| Formula | Space group | Case | Method | Remark | Result | experiment |
|---|---|---|---|---|---|---|
| Cu-Zn compound Cu4Zn | I4/m, No. 87 | (110) surface plane, 12.3 Å thick film | PBE | - | mean distance to the nearest neighbour 2.527 Å; distance between the film's outermost nuclei 11.19 Å; shortest distance between two atoms 2.467 Å | - |
| brezinaite (Cr3S4) | - | (001) surface plane, 16.2 Å thick film | PET-OMat-S (machine-learned potential) | - | surface energy 1.25 J/m² | - |
| Lu4S5O | C2, No. 5 | (100) surface plane, 14.7 Å thick film | r²SCAN | - | mean distance to the nearest neighbour 2.405 Å; distance between the film's outermost nuclei 13.08 Å; shortest distance between two atoms 2.130 Å | - |
| WMoS2Se2 | P1, No. 1 | point defect Va_S⁰ (site 3 of 4), 24-atom host supercell, chemical potentials taken from the elemental phases | r2SCAN+D3(BJ) | - | formation energy 3.60 eV | - |
| TiSn3S4Se4 | C2/m, No. 12 | point defect Sn_Se⁰, 24-atom host supercell, chemical potentials taken from the elemental phases | PBEsol | - | formation energy 0.05 eV | - |
| Tl3AsSe3 | R3m, No. 160 | - | PET-OMAD-S (machine-learned potential) | - | formation energy -0.26 eV per atom | - |
| ZrSiC2 | P63mc | (11-20) surface, 4.9 Å film | PBEsol | doubtful: the cells may differ in a second way, such as a distortion that only some of them made, so their differences needn't come from the stated change | surface energy 1.62 J/m² | - |
| titanium niobium silicide TiNbSi4 | Amm2, No. 38 | (010) surface plane, 7.0 Å thick film | PBE | - | density of states within about 0.2 eV of the Fermi level 0.512 states/eV per atom | - |
| CSi3 | P3m1, No. 156 | point defect P_C (site 1 of 2), on 1 of 8 sublattice sites | LDA | - | density of states within about 0.4 eV of the Fermi level 0.163 states/eV per atom | - |
| Al2Ga4PN5 | P1, No. 1 | - | PBEsol | - | density 4.856 g/cm³; mean distance to the nearest neighbour 1.948 Å; lattice constant a 5.642 Å; lattice constant b 5.658 Å; lattice constant c 5.659 Å; mean distance from Ga to its 3 nearest neighbours 1.976 Å | - |
| Fe2CoNi | P4/mmm | - | r²SCAN | - | calculated band gap 0.00 eV | - |
| HfTaSi | Fmmm | - | LDA | doubtful: it includes the strain energy of another functional's geometry | formation energy -0.67 eV per atom | - |
| ScAg2 | - | (100) film, about 7 Å thick | PBEsol | - | calculated band gap 0.00 eV | - |
| tellurite (TeO2) | - | 2D sheet, 1-layer-thick film | PBEsol+D3(BJ) | - | electron effective mass 0.46 electron masses | - |
| CsPbBr2Cl | P4/mmm, No. 123 | - | PBEsol | - | calculated band gap 1.40 eV | CsPbBr2Cl (alloy, Pnma): band gap = 2.59 eV |
| niobium molybdenum arsenide NbMoAs2 | Imm2, No. 44 | (100) surface plane, 8.3 Å thick film | LDA | - | mean distance to the nearest neighbour 2.510 Å; distance between the film's outermost nuclei 7.108 Å; shortest distance between two atoms 2.474 Å | - |